[LDA] alpha-cristobalite SiO2 (space group P41212), neutral Si-site vacancy (V_Si), 24 atoms/cell: computed widest gap near the Fermi level = 4.684 eV, computed gap between filled and empty levels = 1.048 eV [experiment: undoped SiO2 (amorphous): band gap = 8.9 eV (approximate)]
[PBE+rVV10L] Bi4S3Te3 (space group Cm), neutral Bi vacancy (site 3 of 4), 30-atom cell: computed widest gap near the Fermi level = 0.287 eV, computed gap between filled and empty levels = 0.000 eV [experiment: undoped Bi2Te1.5S1.5 (alloy, R-3m): band gap = 0.2 eV (ARPES at 10-80 K)]
[LDA] Th2N2Se (space group I4/mmm), Br replacing Se (Br_Se), 1 out of 5: computed widest gap near the Fermi level = 1.812 eV, computed gap between filled and empty levels = 0.000 eV
[PBE0@PBE] HfO2 (space group P-3m1), Se replacing O (Se_O), 1 out of 18: computed widest gap near the Fermi level = 5.403 eV, computed gap between filled and empty levels = 5.403 eV [experiment: undoped HfO2 (phase not stated): band gap = 6.0 eV]
[vdW-DF-C09] NaSbTe2 (space group R-3m), neutral Te-site vacancy (V_Te), 28 atoms/cell: computed widest gap near the Fermi level = 0.648 eV, computed gap between filled and empty levels = 0.648 eV [experiment: undoped NaSbTe2 (alloy, Fm-3m): band gap = 0.47 eV]
[HSEsol] ScLuLa2O6 (space group Pm): computed widest gap near the Fermi level = 4.873 eV, computed gap between filled and empty levels = 4.873 eV
[PBEsol] kalsilite (AlKSiO4) (space group P63), N replacing O (N_O) (2-fold site), 12.5% N substitution: computed widest gap near the Fermi level = 3.533 eV, computed gap between filled and empty levels = 0.000 eV
[HSE06@PBE] PbSi2C3 (space group P63mc), neutral C-on-Si antisite (site 2 of 2), 36-atom cell: computed widest gap near the Fermi level = 1.114 eV, computed gap between filled and empty levels = 1.114 eV
[vdW-DF-C09] WSeTe (space group P-6m2), Cr replacing W (Cr_W) (next to 6 Se), 1 out of 8 (remark: doubtful): computed widest gap near the Fermi level = 0.217 eV, computed gap between filled and empty levels = 0.217 eV
[HSE06] Sc2InN3 (space group P3m1): computed widest gap near the Fermi level = 2.859 eV, computed gap between filled and empty levels = 2.859 eV
[PBE+D3(BJ)] Ge3N4 (space group I-43d), neutral N-site vacancy (V_N), 28 atoms/cell: computed widest gap near the Fermi level = 0.894 eV, computed gap between filled and empty levels = 0.000 eV
[HSE06@PBE] Al3Ga2P5 (space group Imm2), neutral Ga on the Al site (Ga_Al) (site 2 of 2), 30 atoms/cell: computed widest gap near the Fermi level = 2.290 eV, computed gap between filled and empty levels = 2.290 eV
[RPBE+D3] AuRb (space group Pm-3m), Hg replacing Au (Hg_Au), 1 out of 16: computed widest gap near the Fermi level = 0.400 eV, computed gap between filled and empty levels = 0.000 eV
[PBEsol] Al4InN5 (space group R3m), neutral In-site vacancy (V_In), 40 atoms/cell (remark: doubtful: the moment doesn't fit the electron count, so bands are partly filled on this k-mesh): computed widest gap near the Fermi level = 1.157 eV, computed gap between filled and empty levels = 0.000 eV [experiment: Al0.8In0.2N (alloy, P63mc): band gap = 4.44 eV (film, in the basal plane, 300 K, spectroscopic ellipsometry)]
[HSE03] Y2PF3 (space group Cmmm), neutral P vacancy, 24-atom cell (remark: doubtful): computed widest gap near the Fermi level = 0.776 eV
[PBEsol] GeBi2Sb2Te7 (space group P3m1), Zr substituting for Bi (site 1 of 2), 16.7% Zr: computed widest gap near the Fermi level = 0.361 eV, computed gap between filled and empty levels = 0.000 eV